C8H9NO (P-1): theory against experiment

Volume. Calculations give 8.826 Å³/atom with r2SCAN+D3(BJ), 8.74 Å³/atom with r2SCAN+rVV10, 8.87 Å³/atom with rVV10 and 9.073 Å³/atom with HSE06+D3. Experiment gives 9.31 Å³/atom (153 K, diffraction).